DFT results

| Crystal | Symmetry | System | Theory | Remark | Result | experiment |
|---|---|---|---|---|---|---|
| C$_{11}$H$_{17}$NO$_3$ | P1 | - | rVV10 | doubtful: the cell isn't fully relaxed | mean atomic volume 8.3 A^3/atom | volume = 8.79 Å³/atom (150 K, diffraction) |
| CdMnNi$_6$ | P$\bar{6}$m2 | - | PET-OMat-S (machine-learned potential) | - | bulk modulus B 155 GPa | - |
| 6H-SZn | - | -1.5% uniaxial strain parallel to [11$\bar{2}$0] | r2SCAN | - | reciprocal of the direction-averaged inverse hole effective mass 0.494 m_e; strain energy per atom 1.329 meV/atom; uniaxial stress (tension positive) -1.450 GPa | unstrained SZn (phase not stated): hole mass = 0.59 m_e |
| Mg$_2$N$_3$Ta | Cmce | - | PBEsol | - | electron band mass 0.37 m_e | - |
| La6P2SbAs3 | Cm | on the lattice of Y6P2SbAs3 | r²SCAN+D3(BJ)-ATM | - | DOS within ~0.4 eV of E$_F$ 0.185 states/eV per atom | - |
| Nb2Ta2S7Te | Pm | - | LDA | - | DOS within ~0.4 eV of E$_F$ 0.650 states/eV per atom | - |
| Al$_3$Cu$_4$PtRu$_2$ | P3m1 | in the Co$_2$PtCu$_4$Al$_3$ lattice | PBEsol | - | computed energy gap 0.00 eV | - |
| As$_6$Ge$_3$Mg$_4$P$_2$Si | P1 | -1.5% uniaxial strain parallel to [001] | HSE06 | - | computed energy gap 1.98 eV | - |